Calculated properties

* ScAl2N3 [P-3m1]: BLYP calculated band gap 2.10 eV
* YbTe [Fm-3m], (001) surface, 12.5 Å film: HSE03 (remark: 4f levels left out) calculated band gap 2.10 eV [measured: bulk YbTe (Fm-3m): band gap 2.0 eV]
* Sc2TaNbO8 [Immm]: DFT-PBEsol calculated band gap 2.25 eV
* Si2Ge2H, two-dimensional structure, H → F in the outermost H layer: DFT-r2SCAN calculated band gap 0.77 eV
* PbBr2 [Pnma], sheet, 1 layer: rev-vdW-DF2 calculated band gap 2.78 eV
* (10-10) 4H-SiC surface [P63mc], H-terminated 10.7 Å slab: DFT-HSE06 calculated band gap 3.57 eV [measured: bulk SiC (4H, P63mc): band gap 3.26 eV (below 5 K)]
* CdZnTe2 [P3m1], (11-20) surface, 9.0 Å film: DFT-PBE calculated band gap 1.71 eV
* ordered Mg0.5Zn0.5O [P3m1]: DFT-PBE calculated band gap 1.73 eV [measured: Mg0.5Zn0.5O (alloy, P63mc): band gap 4.5 eV (film)]